Simulation summary

Calculations on YIrP (P-6m2) with PET-OMat-S (machine-learned potential) yield an arithmetic mean of the Voigt and Reuss shear moduli of 40.41 GPa, an aggregate Young's modulus Y (VRH) of 110.6 GPa, an elastic tensor component C11 of 239.7 GPa, an elastic tensor component C12 of 182.1 GPa, an elastic tensor component C13 of 90.47 GPa and an elastic tensor component C33 of 150.7 GPa.

With DFT (LDA), we obtain for V6MoFe (#65) a computed energy gap of 0.0 eV.

With DFT-r2SCAN, we obtain for InAl4BP6 (Cm) an a of 19.89 angstrom, a lattice parameter b of 3.811 angstrom, a lattice parameter c of 6.637 angstrom, a volumetric mass density of 2.937 g cm⁻³, an average nearest-neighbor distance ⟨d_NN⟩ of 2.250 angstrom and a conventional-cell β of 109.5 °.

With TM, we obtain for Ta2AgO6 (#2) (remark: doubtful: a missing or small moment may come from starting with too little spin, or none) a N(E) within ~0.2 eV of E_F of 0.294 states/eV per atom.

Measurements on unstrained SnS2 (CdI2 type, P-3m1) find a smallest direct gap of 2.88 eV (single crystal, forbidden direct transitions, optical absorption). With HLE16, we obtain for stannic sulfide (#227) (sheared by +1.2% between the [001] and [110] axes) a computed minimum direct energy gap of 1.918 eV.

Experimentally, CrVO4 (C2/m) has a volume of 11.66 Å³/atom (293 K, diffraction). Calculations on alpha-MnMoO4-type chromium(III) vanadate with DFT-PBEsol yield a volume per atom of 12 Å³/atom.

With PET-OMat-S (machine-learned potential), we obtain for WNb2Co (R-3m) an elastic tensor component C11 of 187.7 GPa, an elastic tensor component C12 of 255.8 GPa, an elastic tensor component C13 of 135.8 GPa, an elastic tensor component C33 of 309.8 GPa and an elastic tensor component C44 of -157.1 GPa.

Calculations on ZrSc3N4 (#221) with DFT-PBEsol yield a ν_H of 0.195, a longitudinal sound velocity v_l (polycrystalline) of 9.499 km s⁻¹, a transverse sound velocity v_t of the polycrystalline aggregate of 5.845 km s⁻¹ and a Θ_D (elastic) of 855.4 K.

With DFT (LDA), we obtain for GaCoF6 (#148) (under 10 GPa) a N(E) within ~0.2 eV of E_F of 0.870 states/eV per atom, a spin polarization ratio near the Fermi energy of -99.40 % and a highest spin moment of any atom of 3.021 μB.

With DFT (LDA), we obtain for PbSnGePAs (#1) an incompressibility of 51 GPa.

With HSE06+BSE, we obtain for LuGaH4F2 (I4/mmm) (remark: doubtful) an exciton binding energy (lowest direct state) of 1.144 eV, a first bright exciton energy E_X of 3.376 eV and an index of refraction at 589 nm (excitons included) of 2.013.

With optB88-vdW, we obtain for C6H10Cl4N4Pt (#2) (under 2 GPa) (remark: doubtful) a harmonic mean of the directional hole effective masses of 3.888 mₑ.

Calculations on P2S3 (Pnma) with CAM-B3LYP yield a threshold energy for strong absorption (10 per micrometer) of 4.091 eV, an optical constant n at 193 nm of 3.745 and an optical constant k at λ = 193 nm of 3.227.

With DFT-r2SCAN, we obtain for Ga2AlB2P5 (#160) (ordered, space group R3m, 29% unlike pairs) a volumetric mass density of 3.395 g cm⁻³, an average nearest-neighbor distance ⟨d_NN⟩ of 2.133 angstrom, an a of 3.600 angstrom and a lattice parameter c of 89.65 angstrom.

Calculations on InNiF6 (#148) (FM spin arrangement) with DFT (LDA) yield a N(E) within ~0.4 eV of E_F of 0.344 states/eV per atom, a spin polarization ratio near the Fermi energy of 81.75 % and a highest spin moment of any atom of 0.768 μB.

Calculations on CrRuP (#62) with LDA (VWN) yield a highest spin moment of any atom of 2.487 μB.

Calculations on AuCuBi2O2S2 (#115) (using the AgCuBi2O2S2 cell parameters) with revTPSS yield a median of the optical transition energies of 3.809 eV.

Calculations on ordered Sn0.375Ge0.625Se (#8) (ordered, space group Cm, 25% unlike pairs) with rev-vdW-DF2 yield an energy measured from that of the Cm ordering with an unlike-pair fraction of 75% of 3.783 meV per atom.

With SevenNet-0+D3(BJ) (machine-learned potential), we obtain for GaAl2Se3 (C2/m) a formation energy from the elements of -0.6 eV atom⁻¹.

Calculations on ordered Hg0.5Zn0.5O (#166) with DD-r2SCANH yield a computed energy gap of 2.7 eV.

Calculations on K2Au2HfTe4 (C222) with r2SCANh yield a computed minimum direct energy gap of 1.588 eV and a median of the optical transition energies of 4.318 eV.

Calculations on Ta2Ir (#139) (uniaxial [001] strain of +1%) with DFT-PBEsol yield a N(E) within ~0.2 eV of E_F of 0.905 states/eV per atom, a mean magnitude of the group velocity on the Fermi surface of 4.000 10⁵ m/s, an E_strain of 1.179 meV per atom and a uniaxial tensile stress (negative in compression) of 2.561 GPa.

With DFT-HSE06, we obtain for ZnSn2Se3 (#139) (using the CdSn2Se3 cell parameters) a N(E) within ~0.2 eV of E_F of 0.053 states/eV per atom.

Calculations on BaCrMoO6 (Cm) with DFT-PBEsol yield a volumetric mass density of 3.814 g cm⁻³, an average nearest-neighbor distance ⟨d_NN⟩ of 1.842 angstrom, an a of 11.99 angstrom, a lattice parameter b of 3.903 angstrom, a lattice parameter c of 7.244 angstrom and a conventional-cell β of 101.7 °.

With rVV10, we obtain for Nb2WVS8 (Pmm2) a formation energy from the elements of -1.0 eV atom⁻¹.

With DFT-r2SCAN, we obtain for SnTiO4 (#9) (remark: doubtful) a harmonic mean of the directional hole effective masses of 4.556 mₑ.

With r2SCAN+rVV10, we obtain for Cs2SiS3 (#12) (ε = +3% along [100], all other strain components zero) a computed energy gap of 3.3 eV.

Calculations on ordered Hf0.5Zr0.5SiO4 (#111) (using the HfZrTi2O8 cell parameters) with DFT-r2SCAN yield a threshold energy for strong absorption (10 per micrometer) of 4.987 eV, a reflectance at 589 nm of 16.06 %, an optical constant n at 589 nm of 2.331, an optical constant k at λ = 589 nm of 0.112, an optical constant n at 193 nm of 2.793 and an optical constant k at λ = 193 nm of 0.866.

With DFT-r2SCAN, we obtain for Zr4SnC2Se (P-6m2) (-0.75% biaxial strain in the (0001) plane) a volume per atom of 17 Å³/atom.

With GW (G₀W₀@r2SCAN), we obtain for NiMoF6 (#148) a computed energy gap of 2.7 eV.

With SevenNet-l3i5 (machine-learned potential), we obtain for LaTiPt2Ge2 (#164) an incompressibility of 116 GPa.

Calculations on Y2SeO6 (#121) with MACE-MPA-0 (machine-learned potential) yield an elastic tensor component C44 of 3.27 GPa and a ν_H of 0.428.